Computed values

Compound & Symmetry & Case & experiment & Functional & Remark & Result \\
\hline
Al$_5$Si & P31m & - & - & HSE & - & near-Fermi-level density of states (DOS, window half-width ≈ 0.4 eV) 0.382 states/eV per atom \\
NbPdZn$_2$ & P4/mmm & (110) face, 8.1 Å thick & - & HSE & doubtful & near-Fermi-level density of states (DOS, window half-width ≈ 0.2 eV) 0.524 states/eV per atom \\
Ag$_4$CdGe$_2$S$_7$ & Cc & Zn$_\text{Ge}$ (site 2 of 2), on 1 of 4 sublattice sites & - & HSE & doubtful: the k-mesh, or the interpolation on it, may be too coarse & calculated widest band gap in the vicinity of the Fermi level 1.801 eV \\
alpha′-alane & - & v$_\text{H}^{0}$ (site 4 of 4), 72-atom host supercell & undoped AlH3 (R-3c): optical gap 3.72 eV (powder, UV-vis diffuse reflectance absorption edge) & TPSSh & - & calculated widest band gap in the vicinity of the Fermi level 1.795 eV; calculated energy separation between the highest filled and lowest empty states 1.646 eV; total magnetic moment per cell 1 μ_B; largest atomic spin magnetic moment 0.089 μ_B \\
Ca$_5$Cu$_2$Cd & Fmmm & Sr$_\text{Ca}$ (9-fold site), on 1 of 20 sublattice sites & - & r2SCAN+SOC & doubtful: it includes the strain energy of another functional's geometry & energy of substitution 0.17 eV \\
NbMo$_3$Se$_6$Te$_2$ & P1 & As$_\text{Te}$ (next to 1 Mo and 2 Nb), on 1 of 4 sublattice sites & - & r2SCAN+D3(BJ) & - & lattice parameter along the a axis 3.341 angstrom; b 5.873 angstrom; lattice parameter c 13.71 angstrom; mean dopant-site bond length (CN = 3) 2.569 angstrom; ΔV$_{atom}$/V$_{atom}$ -1.810 % \\
ε-indium monoselenide & P$\bar{6}$m2 & Be$_\text{Se}$ (site 2 of 2), on 1 of 16 sublattice sites & - & r2SCAN+D3(BJ) & doubtful & energy of substitution 4.35 eV \\
RuCo$_2$Ni$_2$Al$_5$ & P4mm & (110) face, 4.1 Å thick & - & MACE-MPA-0 (machine-learned potential) & - & surface energy per unit area 1.94 J m⁻² \\
In$_4$GaAs$_3$Sb$_2$ & Cm & (010) face, 4.4 Å thick & - & r²SCAN & - & ionisation energy 5.20 eV \\
Sc$_2$Zn$_3$Si & Fmmm & v$_\text{Zn}^{0}$ (site 1 of 2), 36-atom host supercell & - & GGA-PBEsol & - & near-Fermi-level density of states (DOS, window half-width ≈ 0.4 eV) 0.547 states/eV per atom \\
MnP-type palladium monosilicide & Pnma & Sn$_\text{Si}$, on 1 of 16 sublattice sites & - & HSE & - & near-Fermi-level density of states (DOS, window half-width ≈ 0.4 eV) 0.223 states/eV per atom \\
LaPt$_4$Zn$_6$ & P$\bar{6}$m2 & Au$_\text{Zn}$ (11-fold site), on 1 of 18 sublattice sites & - & DFT-LDA & - & near-Fermi-level density of states (DOS, window half-width ≈ 0.4 eV) 0.370 states/eV per atom \\
Sc$_4$BBrCl$_4$ & C2/m & (010) face, 7.1 Å thick & - & HSEsol & - & ionisation energy 2.67 eV \\
MgLaPd$_2$Ge$_2$ & - & film with its surfaces parallel to the (10$\bar{1}$0) planes, ≈8-Å-thick layer with the outermost Pd substituted by Ni, indices in the ordered crystal's lattice basis & - & HSE & - & calculated band gap 0.00 eV \\
strontium zinc oxide (SrZnO$_2$) & R$\bar{3}$m & - & - & vdW-DF-cx & - & ΔH$_f$ -2.18 eV atom⁻¹ \\
Zr$_6$PS$_9$Te$_2$ & - & ultrathin sheet, pair in the far arrangement & - & HSE & doubtful: it includes the strain energy of another functional's geometry & binding energy E$_b$ of the defect pair (negative for attraction) -1.068 eV \\
Ru$_2$CoNi$_2$Al$_5$ & P4/mmm & (110) face, 6.2 Å thick & - & r²SCAN & - & near-Fermi-level density of states (DOS, window half-width ≈ 0.2 eV) 0.465 states/eV per atom; spin polarisation of the electronic states near the Fermi level -9.66 %; largest atomic spin magnetic moment 1.009 μ_B \\
La$_8$AsSe$_4$S$_3$ & R$\bar{3}$m & v$_\text{La}^{0}$ (next to 3 S and 3 Se), supercell size: 32 atoms, reference: pure elements & - & PET-MAD-S 1.6 (machine-learned potential) & - & E$_{form}$ 2.14 eV \\
Cu$_2$Sb$_2$Se$_5$ & C2/m & ultrathin sheet, 2 monolayers & - & rVV10 & - & cleavage energy 0.43 J m⁻² \\
HfTiSi$_2$O$_8$ & Cm & - & - & r²SCAN & - & calculated widest band gap in the vicinity of the Fermi level 2.990 eV; calculated energy separation between the highest filled and lowest empty states 2.990 eV \\
Nb$_5$Ge$_2$Sb & Fmmm & Cd$_\text{Sb}$, on 1 of 4 sublattice sites & - & GGA-PBEsol & - & energy of substitution 1.27 eV \\
MoPtPdNi & P4mm & Ag$_\text{Pt}$, on 1 of 8 sublattice sites & - & GGA-PBEsol & - & lattice parameter along the a axis 2.715 angstrom; lattice parameter c 7.476 angstrom; mean dopant-site bond length (CN = 12) 2.773 angstrom; ΔV$_{atom}$/V$_{atom}$ 0.262 % \\
InSb2Te4 & - & neutral In vacancy in a sheet, 28-atom cell, from the pure elements & - & r²SCAN & doubtful & E$_{form}$ 0.09 eV \\
SrCuCrAs$_2$ & I$\bar{4}$m2 & - & - & r²SCAN & - & near-Fermi-level density of states (DOS, window half-width ≈ 0.2 eV) 0.379 states/eV per atom; spin polarisation of the electronic states near the Fermi level 99.16 %; largest atomic spin magnetic moment 3.189 μ_B \\